Calculations on Sc3Si (Pnma) with DFT (PBEsol) yield a volume per atom of 21.1 Å3/atom.
Calculations on the (110) surface of CrN3TiZr (I4mm) (6.5 Å slab) with HSE12 (remark: doubtful: this k-mesh is coarse for a metal) yield an electron work function of 2.70 eV.
Calculations on a sulfur substitutional on tellurium in a sheet of Se4Te2Zr3 (dopant: S, 16.7%) with HSE06 hybrid DFT yield a conduction band minimum below the vacuum level of 4.89 eV.
With r²SCAN+D3(BJ)-ATM, we obtain for the (010) surface of AgInSe3Zn (Cm) (4.1 Å slab) an E_vac − E_VBM of 5.71 eV.
Calculations on a neutral barium vacancy defect in AuBa2ClO2 (R-3m) (42-site supercell) with B1WC yield a calculated max. energy gap near E_F of 2.733 eV, a calculated E_LUMO − E_HOMO of 0.497 eV, a total magnetic moment per cell of 2 Bohr magnetons and a max. atomic spin moment m_s of 0.279 Bohr magnetons.
With r²SCAN+D3(BJ), we obtain for the (100) surface of Cs2MoOCl5 (I4mm) (7.2 Å film) a net magnetic moment μ of 0.11 μB per atom.
Calculations on a neutral chlorine vacancy defect in BiCl6MgRb (P312) (27-site supercell) with DFT-LDA yield a total magnetic moment per cell of 1 Bohr magnetons and a max. atomic spin moment m_s of 0.710 Bohr magnetons.
Calculations on Al substituting for B (site 1 of 2) in ZnB4O7 (Cmcm) (1 in 16) with r2SCAN meta-GGA yield an a-axis lattice constant of 10.91 Å, a lattice constant b of 6.520 Å, a c-axis length of 5.249 Å, an average bond length at the dopant site (4 nearest neighbors) of 1.734 Å and a volume change per atom of 2.722 %.
Calculations on antiperovskite Ba3SnO (Pm-3m) with r2SCAN meta-GGA yield an aggregate compressional wave velocity V_P of 3.744 km/s, a polycrystalline shear wave velocity of 2.242 km/s and a Debye characteristic temperature from elastic data of 230.9 K.
Calculations on MoV3S8 (P1) with HSE06+D3(BJ) yield a max. atomic spin moment m_s of 1.144 Bohr magnetons.
With TASK, we obtain for an atomically thin sheet of PdTaTe5 (Cmcm) (1 monolayer) a calculated bandgap of 0.00 eV. Measurements on bulk PdTaTe5 (layered orthorhombic, Cmcm) find a band gap of 0 eV (metallic, no gap).
With MACE-MPA-0 (machine-learned potential), we obtain for YbNbO4 (ytterbium orthoniobate) (I4_1/amd) a formation energy from the elements of -2.66 eV atom⁻¹.
With r2SCAN meta-GGA, we obtain for Ag5MgZn2 (I4/mcm) an a-axis lattice constant of 7.010 Å and a c-axis length of 10.91 Å.
Calculations on AlPtRuZn (F-43m) with rev-vdW-DF2 yield a near-Fermi-level density of states (DOS, window half-width ≈ 0.2 eV) of 0.295 states/eV per atom and an average band velocity magnitude at E_F of 7.789 10⁵ m/s.
Calculations on a gold substitutional on palladium (next to 4 Hf and 8 Pd) in HfPd6Sc (P4/mmm) (1/24 substitution) with HSE06 hybrid DFT (remark: doubtful) yield a substitutional energy of 0.48 eV.
With BEEF-vdW, we obtain for the (100) surface of Co2Ni4Pt (Imm2) (5.1 Å slab) an electron work function of 4.80 eV.
Calculations on an indium substitutional on aluminum (next to 9 Al and 3 Ni) in NiAl (nickel monoaluminide) (P-3m1) (1/27 substitution) with DFT (PBEsol) yield a near-Fermi-level density of states (DOS, window half-width ≈ 0.4 eV) of 1.064 states/eV per atom.
Calculations on Cu5IrNi (Cm) with HSE06 hybrid DFT yield a formation energy from the elements of 0.11 eV atom⁻¹.
With r²SCAN+SOC, we obtain for neutral antisite bismuth on the selenium sublattice in BiCa4NSe (Cmcm) (pure-element reservoirs, 28-atom supercell) (remark: doubtful: it includes the strain energy of another functional's geometry) an energy of formation of 2.36 eV.
Calculations on Cu2LaSbSn (P4/nmm) with MACE-MPA-0 (machine-learned potential) (remark: without LO-TO splitting) yield a top zone-centre optical mode of 208 1/cm.
Calculations on a chlorine substitutional on oxygen (site 2 of 2) in trirutile O6Ta2V (1/24 substitution) with r2SCAN meta-GGA (remark: not the ground state) yield a substitutional energy of 4.40 eV.
Calculations on the (010) surface of AlZnZr2 (Amm2) (8.4 Å slab) with BEEF-vdW (remark: doubtful: it includes the strain energy of another functional's geometry) yield an E_surf of 1.79 J/m2.
Calculations on a lead substitutional on indium in AgCl6InLi2 (R3) (1/4 substitution) with r2SCAN meta-GGA yield a calculated max. energy gap near E_F of 2.926 eV and a calculated E_LUMO − E_HOMO of 0.000 eV.
Calculations on Mo2P3As (Cm) with BEEF-vdW yield a near-Fermi-level density of states (DOS, window half-width ≈ 0.2 eV) of 0.172 states/eV per atom.